Simulation summary

B2NP (space group P3m1), +3% biaxial strain in the (11-20) plane | DFT-r2SCAN | volume: 9.2 Å³ per atom
ordered Mg₀.₅Hg₀.₅Se (space group P2₁/m, No. 11) | DFT-PBEsol | volume: 24.2 Å³ per atom
Sn₅GeS₂Se₂Te₂ (space group Cm, No. 8) | DFT-PBEsol | volume: 26.2 Å³ per atom
AgCNS (space group Pnnm, No. 58), biaxially strained by +0.75% in the (001) plane | DFT-PBEsol | volume: 20.0 Å³ per atom [lab value: unstrained AgCNS (Pnnm): volume 20.16 Å³/atom (diffraction)]
SiO2 (space group C2221) | DFT-r2SCAN | volume: 14.9 Å³ per atom [lab value: volume 15.08 Å³/atom (diffraction)]
AlHf₄N₄ (space group I4/m, No. 87), at a pressure of 16 GPa | DFT-PBEsol | volume: 11.3 Å³ per atom
AlSb | DFT (LDA) | volume: 28.8 Å³ per atom [lab value: volume 28.86 Å³/atom (diffraction)]
ordered In₀.₂₅Al₀.₇₅Sb (space group Pmm2, No. 25), uniaxial [100] strain of -1.6% | PET-MAD-S 1.6 (machine-learned potential) | volume: 30.5 Å³ per atom
Ba₃CaSn₂Bi₂ (space group Fmmm, No. 69) | DFT-HSE06 | volume: 35.7 Å³ per atom
half-Heusler HfPdSn (space group F-43m), at 0.5 GPa | BEEF-vdW | volume: 21.6 Å³ per atom [lab value: HfPdSn (F-43m) at ambient pressure: volume 20.83 Å³/atom (diffraction)]
Ba₂Ag₂SeTeBr₂ (space group P4mm, No. 99) | DFT-r2SCAN | volume: 29.8 Å³ per atom
MoTaSe4 (space group P-6m2) | BEEF-vdW | volume: 23.2 Å³ per atom